Q: What does rev-vdW-DF2 give for W3S4Se2 [Cm]?
A: The mean interlayer distance is 6.322 Å.

Q: What does vdW-DF-C09 give for the Ga(Al) defect (next to 3 Ag, 6 Al and 3 Cu) in rhombohedral AgCu2Al2 [No. 160] (substitution level 1/14)?
A: The mean density of states in a window of roughly ±0.4 eV centred on E_F is 0.315 states/eV per atom.

Q: What does DFT (PBEsol) give for a neutral C vacancy in Nb2C [P-3m1] (under -1% of biaxial strain in the (0001) plane, 27-atom cell, Nb-rich)?
A: The formation energy is 1.26 eV.

Task: estimate the DFT (PBE) result for a (110) slab of Ge (6.0 Å film with H-terminated surfaces).
Answer: calculated electronic band gap 1.04 eV

Task: estimate the SevenNet-l3i5 (machine-learned potential) result for tetragonal Zr2MoWTe16 [No. 97].
Answer: mean atomic volume 31.1 Å³/atom

Q: What does DFT (PBE) give for the Al(Si) defect in MnP-type NiSi [No. 62] (substitution level 1/16)?
A: The substitution energy is -0.10 eV.

Q: What does PBE+U give for the (001) surface of MnWO4 [P2/c] (10.0 Å film)?
A: The electron affinity (EA) is 4.17 eV.

Q: What does HSE06@PBE give for a (001) slab of alpha-cristobalite SiO2 (slab thickness = 15.5 Å)?
A: The calculated lowest direct bandgap is 5.850 eV.
Measurements on bulk SiO2 (P42/mnm) find an optical gap of 8.75 eV (single crystal, 290 K, optical absorption threshold).

Task: estimate the PW91 result for a (100) slab of tetragonal KAuCl4 [No. 140] (slab thickness = 10.6 Å).
Answer: calculated lowest direct bandgap 1.297 eV

Task: estimate the DFT (PBEsol) result for a (100) slab of orthorhombic PtNiSi2 [No. 31] (slab thickness = 5.3 Å).
Answer: WF 4.64 eV

Task: estimate the DFT (r2SCAN) result for hexagonal NbC [No. 194].
Answer: mean density of states in a window of roughly ±0.2 eV centred on E_F 0.224 states/eV per atom

Task: estimate the DFT (r2SCAN) result for a (11-20) slab of rhombohedral GeSi3C3Sn [No. 160] (slab thickness = 6.7 Å).
Answer: ionization potential 4.71 eV

Q: What does SCAN give for orthorhombic Pd2GeSi [No. 31]?
A: The mean density of states in a window of roughly ±0.4 eV centred on E_F is 0.264 states/eV per atom.

Q: What does DFT (r2SCAN) give for a (100) slab of tetragonal NbNiAl2 [No. 119] (slab thickness = 5.7 Å)?
A: The mean density of states in a window of roughly ±0.2 eV centred on E_F is 0.658 states/eV per atom.

Task: estimate the DFT (PBEsol) result for rhombohedral NaLiNb2O6 [No. 146].
Answer: hole effective mass (harmonic mean over directions) 2.671 m_e and LiNbO3–NaNbO3 mixing energy (R3c endmembers as reference) 16.64 meV per atom

Task: estimate the DFT (PBEsol) result for tetragonal NbW3 [No. 123] (remark: doubtful).
Answer: mean density of states in a window of roughly ±0.4 eV centred on E_F 0.423 states/eV per atom and ΔH_mix from the Im-3m end members Nb and W -47.11 meV per atom

Task: estimate the DFT (r2SCAN) result for the neutral Xe(i) defect in orthorhombic LiCl [No. 71] (32-atom supercell at -2% equibiaxial strain parallel to (110), Li-rich growth conditions) (remark: doubtful: it includes the strain energy of another functional's geometry).
Answer: formation energy 6.63 eV

Task: estimate the MACE-MPA-0 (machine-learned potential) result for the neutral v(Ta) defect in monoclinic AlTaO4 [No. 13] (24-atom supercell, elemental reference states).
Answer: formation energy 16.35 eV

Q: What does DFT (PBE) give for monoclinic PdPtCo2O4 [No. 10]?
A: The mean atomic volume is 10.5 Å³/atom.

Task: estimate the DFT (PBE) result for a (110) slab of cubic CaHfIrZn [No. 216] (slab thickness = 4.7 Å) (remark: doubtful: it includes the strain energy of another functional's geometry).
Answer: surface energy per unit area 0.95 J m-2

Task: estimate the DFT (PBEsol) result for a (110) slab of orthorhombic RuCoNiGe6 [No. 44] (slab thickness = 13.1 Å).
Answer: WF 4.69 eV

Q: What does DFT (PBE) give for the neutral v(Ga) defect in trigonal InGaN2 [No. 156] (-1% biaxial strain in the (0001) plane of the ordered structure, 36-atom supercell)?
A: The average outward displacement of the defect's nearest neighbors is 0.325 Å and the largest atomic shift in the host crystal is 0.341 Å.

Task: estimate the DFT (PBEsol) result for rhombohedral Li [No. 166] (with +2% equibiaxial strain applied parallel to (111)).
Answer: cell parameter a 3.117 Å and unit-cell parameter c 7.457 Å

Q: What does DFT (PBE) give for orthorhombic PtPdGeSi [No. 26]?
A: The mean atomic volume is 16.0 Å³/atom.